Crystal	Space group	System	Method	Remark	Result	observed
MnY₂Zn₃	#123	-	HSE	doubtful	average volume per atom 20.6 Å3/atom	-
Fe₆GeSn	#123	using the Fe₆GaGe cell parameters	GGA-PBEsol	-	magnetic moment per atom 1.55 μB per atom	-
SiGeO4	P1	at 2 GPa	WC	-	calculated band gap Eg 4.44 eV	-
Al₃In₂P₄Sb	#160	under biaxial strain of +1% in the (112̄0) plane	mBEEF	-	calculated direct band gap 0.945 eV	-
AgCoLaSi₂	#22	-	SevenNet-0 (machine-learned potential)	-	average volume per atom 18.3 Å3/atom	-
AlCr₂Mo	#225	-	r²SCAN	doubtful	density of states within about 0.2 eV of the Fermi energy 0.161 states/eV per atom; average Fermi velocity 3.194 10⁵ m/s; spin polarization near EF -90.95 %; highest spin magnetic moment among all atomic sites 2.033 μ_B	-
BeO	Pm-3n	-	GGA-PBEsol	-	Hill shear modulus 90.58 GPa; Hill-averaged Young's modulus 231.4 GPa; C11 386.1 GPa; C12 66.70 GPa; C44 60.79 GPa	BeO (P63mc): shear modulus 168 GPa (isotropic average of measured elastic constants), Young's modulus 400 GPa (ceramic, hot-pressed)
Ga₃InP₃Sb	#156	under biaxial strain of -0.8% in the (112̄0) plane	HSE	-	calculated direct band gap 0.304 eV; E_strained − E_unstrained 1.556 meV atom⁻¹; direction-averaged in-plane stress σip (positive for tension) -1.300 GPa	-
CoNi₄Ru₃	#123	-	MACE-MPA-0 (machine-learned potential)	-	incompressibility 246 GPa	-
TaTi2SiC4	P3m1	at 4.5 GPa	GGA-PBEsol	-	density of states within about 0.2 eV of the Fermi energy 0.468 states/eV per atom	-
Ag₅Hf	#189	-	r²SCAN	-	density of states within about 0.2 eV of the Fermi energy 0.608 states/eV per atom; direction-averaged Drude plasma frequency 4.982 eV; unscreened plasma energy in the basal plane 5.005 eV; ħω_p,c 4.937 eV; ρ0λ averaged over transport directions 11.06 10⁻¹⁶ Ω m²; basal-plane ρλ 11.48 10⁻¹⁶ Ω m²	-
BaF₈Ra₃	#221	-	r²SCAN	-	conduction-band effective mass 0.46 mₑ	-
Co₂GaGe	#225	under biaxial strain of +1.5% in the (001) plane	HSE	-	average volume per atom 12.1 Å3/atom	-
Au3TaS4	P-43m	-	GGA-PBEsol	-	conduction-band effective mass 0.22 mₑ	-
Co₃O₅Sr₂	#71	-	GGA-PBEsol	-	density of states within about 0.2 eV of the Fermi energy 0.886 states/eV per atom; spin polarization near EF -71.55 %; highest spin magnetic moment among all atomic sites 2.172 μ_B	-
FHg	#139	at 2 GPa	HSE06+D3	doubtful: two programs disagree under rVV10	mean nearest-neighbour distance 2.159 angstrom; minimum distance from F to its nearest neighbors 2.159 angstrom; longest F–neighbour distance in the first coordination sphere 2.159 angstrom	-
Al₃IrNiRu	#99	-	GGA-PBEsol	-	density of states within about 0.2 eV of the Fermi energy 0.271 states/eV per atom; Hill shear modulus 118.8 GPa; Hill-averaged Young's modulus 300.1 GPa; C11 344.0 GPa; C12 144.0 GPa; C13 138.1 GPa	-
PRuY₂	#38	-	PET-OMAD-S (machine-learned potential)	-	incompressibility 95 GPa	-
B₂Cl₃I₃	#174	-	optPBE-vdW	-	incompressibility 6 GPa	-
Au₂C₄KRb	#115	-	r²SCAN	-	average electronic part of the relative permittivity 3.866; n_avg (long-wavelength limit, mean over directions) 1.966; birefringence (ne − no) -0.379	-
Ag₂AlIn	#160	-	r²SCAN	-	ρ 7.482 g/cm^3; mean nearest-neighbour distance 2.715 angstrom; lattice constant a 4.467 angstrom; unit cell dimension c 13.78 angstrom; average of the 10 shortest interatomic distances from the Al site 2.858 angstrom	-
AlAs₄Ga₂In	#38	ε = -3% along [100], all other strain components zero	r2SCAN-L	-	calculated band gap Eg 0.59 eV	-
Cu2CdSiS2Te2	Fmm2	-	r²SCAN	-	hole conductivity effective mass (directional harmonic mean) 0.503 mₑ	-
BaP₂Pd₂Sr	#164	-	r²SCAN	-	average volume per atom 23.2 Å3/atom	-